DFT results

Formula	Space group	System	Method	Remark	Result	observed
Ga2AlN3	Cm	uniaxial [100] strain of +1.5%	DFT (PBEsol)	-	volume 11.1 Å³/atom	-
Sc2InAlN4	P2/m	-	DFT (PBEsol)	-	shear modulus (Hill average) 129.6 GPa; Young's modulus (Hill average) 323.1 GPa; Poisson's ratio (Hill average) 0.246; longitudinal speed of sound in a polycrystal 8.377 km/s; transverse speed of sound in a polycrystal 4.859 km/s	-
HfGe3O8	Immm	-	r2SCAN meta-GGA	-	formation energy -2.22 eV/atom	-
TiPtS2Se2	-	sheet	DFT (PBEsol)	-	mean distance to the nearest neighbour 2.438 Å; height between the outermost atoms 3.175 Å; lattice constant a 3.515 Å; lattice constant b 5.828 Å; mean distance from the Ti site to its 6 nearest neighbours 2.505 Å	-
PdAu4Cu3Sn4	C2/m	-0.8% uniaxial strain along [010]	DFT (PBE)	-	density of states within about 0.4 eV of the Fermi level 0.350 states/eV per atom; energy relative to the unstrained cell 0.420 meV/atom; uniaxial stress, positive in tension -0.776 GPa	-
MgCdTe2	P3m1	+1.5% biaxial strain in the (0001) plane, other dimensions held	WC	-	hole mass (harmonic mean over directions) 0.384 m_e	-
MgCd2ZnTe4	Pm	-	r2SCAN meta-GGA	-	shortest distance from Zn to its first shell of neighbours 2.674 Å; longest distance from Zn to its first shell of neighbours 2.714 Å	-
hexagonal zinc sulphide	-	-	DFT (PBEsol)	-	volume 19.2 Å³/atom	volume = 19.81 Å³/atom (diffraction)
Ge2InScTe5	P-3m1	-	rev-vdW-DF2	-	formation energy -0.44 eV/atom	-
Al4Se3S	P3m1	in the unit cell of Ga4Se3S	PET-MAD-S 1.6+D3(BJ) (machine-learned potential)	-	shear modulus (Hill average) 20.36 GPa; Young's modulus (Hill average) 51.42 GPa; elastic constant C11 107.7 GPa; elastic constant C12 31.93 GPa; elastic constant C13 14.12 GPa; elastic constant C33 37.92 GPa	-
Pb2ZrSnSe6	Cm	-	r2SCAN meta-GGA	-	mean electron effective mass 0.61 m_e	-
NaFeN	P6_3mc	-	PET-OMat-S+D3(BJ) (machine-learned potential)	without LO-TO splitting	highest zone-center phonon frequency 632 cm-1	-